Hf2PtS6 (P-3m1) by r²SCAN50+SOC → theoretical VBM–CBM gap 3.91 eV
Hf3Te5Se (R3, No. 146) by optB88-vdW → theoretical VBM–CBM gap 0.00 eV
YNiB2 (Amm2, No. 38), P = 6 GPa by HISS → theoretical VBM–CBM gap 0.00 eV
hexagonal FeGe (P6/mmm), +3% biaxial strain in the (10-10) plane, other dimensions held by HISS → theoretical VBM–CBM gap 0.00 eV [lab value: unstrained FeGe (hexagonal kagome (CoSn type), P6/mmm): band gap 0 eV (metallic, no gap)]
ScAuPtZn (F-43m, No. 216) by hybrid DFT (HSE06) → theoretical VBM–CBM gap 0.00 eV
rutile GeO2 (P42/mnm, No. 136), [001]–[100] shear strain: +4.5% by HLE17 → theoretical VBM–CBM gap 1.90 eV [lab value: unstrained GeO2 (rutile, P42/mnm): band gap 4.6 eV]
ordered K0.25Rb0.75AgSe (I4mm, No. 107) by r²SCANh → theoretical VBM–CBM gap 1.49 eV
K2LiYI6 (R3, No. 146) by evGW0@PBEsol → theoretical VBM–CBM gap 5.72 eV